First-principles data

When KAg₃ZnC₆N₆ in #149 is calculated with DSH, the calculated smallest direct gap is 5.824 eV.

We ran DD-RSH-CAM on F in R-3m (at 6 GPa) and found that its calculated smallest direct gap is 11.94 eV.

When C₁₂H₁₀Cl₂CdN₂O₄ in #2 is calculated with DSH, the calculated smallest direct gap is 5.855 eV.

Experiment gives unstrained YN (Fm-3m) a smallest direct gap of 1.45 eV (powder, optical absorption edge). When rock-salt YN (+2.25% shear strain between [001] and [110]) is calculated with TASK, the calculated smallest direct gap is 1.428 eV.

We ran hybrid DFT (HSE06) on the mercury zinc selenide Hg₂Zn₅Se₇ in #119 and found that its calculated smallest direct gap is 1.132 eV and its harmonic average of the effective mass of holes over crystal directions is 0.304 mₑ.

When SnSb₂O₆ in #15 is calculated with hybrid DFT (HSE06), the calculated smallest direct gap is 0.327 eV.

We ran M06-SX on C5FeO5 in C2/c and found that its calculated smallest direct gap is 5.320 eV.

We ran hybrid DFT (HSE06) on ThRhP in F-43m and found that its calculated smallest direct gap is 1.738 eV and its harmonic average of the effective mass of holes over crystal directions is 0.251 mₑ.

When OsAsP in #10 is calculated with hybrid DFT (HSE06), the calculated smallest direct gap is 1.680 eV.

When C₁₀H₈N₂ in #14 (+2% uniaxial strain along [001]) is calculated with non-SCC DFTB+LJ (tight binding), the calculated smallest direct gap is 4.024 eV.

In the lab, GaInO3 (β-Ga2O3 type, C2/m) shows a band gap of 3.3 eV (approximate). When GaInO3 in P2/m is calculated with hybrid DFT (HSE06), the calculated smallest direct gap is 2.308 eV.

We ran DFT-PBEsol on the tin magnesium fluoride SnMg₂F₆ in #189 (+1% uniaxial strain along [0001], other dimensions held) and found that its calculated smallest direct gap is 4.145 eV.

When ScNbO4 (P2/c) is measured, the optical gap is 4.8 eV (from a fit with excitons, not a Tauc plot, at room temperature, by diffuse reflectance, on a powder). We ran hybrid DFT (HSE06) on the scandium niobium oxide ScNbO₄ in #65 and found that its calculated smallest direct gap is 3.753 eV and its harmonic average of the effective mass of holes over crystal directions is 1.923 mₑ.

When the francium copper silver phosphide Fr₃CuAg₂P₂ in #12 is calculated with rev-vdW-DF2, the calculated smallest direct gap is 1.245 eV.

When the rubidium potassium niobium oxide RbKNb₂O₆ in #38 is calculated with hybrid DFT (HSE06), the calculated smallest direct gap is 4.200 eV.

When the sodium chloride NaCl₃ in #166 is calculated with evGW@r²SCAN, the calculated smallest direct gap is 6.620 eV.

When unstrained MoSe2 (P63/mmc) is measured, the smallest direct gap is 1.57 eV (300 K, A exciton transition energy, exciton binding not added). When 3R-MoSe₂ (+2% uniaxial strain along [0001], other dimensions held) is calculated with HSE12, the calculated smallest direct gap is 2.195 eV.

We ran hybrid DFT (HSE06) on the indium gallium aluminum phosphide InGa₂Al₂P₅ in #119 (-4.5% biaxial strain in the (001) plane) and found that its calculated smallest direct gap is 2.196 eV.

We ran hybrid DFT (HSE06) on the aluminum oxide AlO in #92 and found that its calculated smallest direct gap is 4.124 eV.

When unstrained WSe2 (P63/mmc) is measured, the smallest direct gap is 1.62 eV (spectroscopic ellipsometry). We ran rev-vdW-DF2 on 2H-WSe₂ in #194 (+3.38% shear strain between [1-100] and [11-20]) and found that its calculated smallest direct gap is 1.510 eV.

When C6H21AlN3P in Cc is calculated with HISS, the calculated smallest direct gap is 6.386 eV.

We ran TASK on C₆H₆S₆ in #14 (at 3 GPa) and found that its calculated smallest direct gap is 2.882 eV.

When the lanthanum lead iodide La₂PbI₂ in #166 (-0.5% biaxial strain in the (001) plane) is calculated with GW (G0W0 from r²SCAN), the calculated smallest direct gap is 0.843 eV and the median optical transition energy is 2.301 eV.

When Ge₂H₆O₂Se in #63 is calculated with rVV10, the calculated smallest direct gap is 2.039 eV.